Measurements on Ge3N4 (phase not stated) find a formation enthalpy of -15.1 kcal/mol, or -0.0935 eV/atom (298 K). With PBEsol+D3(BJ), we obtain for Ge3N4 in No. 220 (remark: doubtful: it includes the strain energy of another functional's geometry) an E_f of -0.18 eV per atom.

With PBEsol, we obtain for ScVPt2 in No. 38 a mean atomic volume of 15.8 A^3/atom.

Calculations on PdCrO2 in No. 12 with PBE yield a lattice parameter a of 5.003 Å, a b-axis lattice constant of 2.976 Å, a c-axis lattice parameter of 6.320 Å, a crystallographic density D_x of 6.950 g/cm³, an average nearest-neighbour interatomic distance of 1.993 Å and a lattice angle β of the conventional cell of 104.8 °.

Calculations on TaNSe in No. 14 (-0.8% uniaxial strain along [010]) with r2SCAN yield a theoretical bandgap energy of 0.00 eV.

Experiment gives SiO2 (P3221) a volume of 12.54 Å³/atom (diffraction). With LDA, we obtain for SiO2 in No. 46 a mean atomic volume of 16.6 A^3/atom.

With SevenNet-l3i5 (machine-learned potential), we obtain for Mg4YNbO8 in No. 82 a mean atomic volume of 14.7 A^3/atom.

With PBE+D3(BJ), we obtain for ReMo3S8 in Imm2 a crystallographic density D_x of 5.896 g/cm³, an average nearest-neighbour interatomic distance of 2.392 Å, a lattice parameter a of 3.133 Å, a b-axis lattice constant of 24.10 Å, a c-axis lattice parameter of 5.451 Å and an average distance from the Re site to its 6 nearest neighbors of 2.393 Å.

With PBEsol, we obtain for Co2ZrSn2 in No. 139 a DOS(E_F) of 0.743 states/eV per atom.

Calculations on HfSn2SiO8 in No. 35 with PBEsol yield a total (electronic + ionic) dielectric constant of 15.0.

Calculations on TiTa2NbC4 in Cm with PBEsol yield an E_f of -0.76 eV per atom.

With r2SCAN, we obtain for Lu2Si2O7 in C2/m a m_e* of 0.48 m0.

Calculations on K2AgCoF6 in Fm-3m with PBE yield a net spin moment of 0.30 μB per atom.

Calculations on KNbO3 in P4mm (+2.25% biaxial strain in the (001) plane, other dimensions held) with GW (G0W0 from PBE) yield a theoretical bandgap energy of 2.52 eV.

Measurements on Mo3InSe3 (P63/m) find a = 8.854, c = 4.493 Å (hexagonal quasi-1D chain structure, X-ray diffraction). With LDA, we obtain for Mo3InSe3 in No. 176 a crystallographic density D_x of 7.393 g/cm³, an average nearest-neighbour interatomic distance of 2.672 Å, a lattice parameter a of 8.630 Å, a c-axis lattice parameter of 4.455 Å and an average distance from the Se site to its 4 nearest neighbors of 2.625 Å.

Calculations on ZnCl2 in No. 166 with PBE+D3(BJ) (remark: without LO-TO splitting) yield an ω_max(Γ) of 252 1/cm.

Calculations on half-Heusler TiNiSi with PBE (remark: without LO-TO splitting) yield an ω_max(Γ) of 329 1/cm.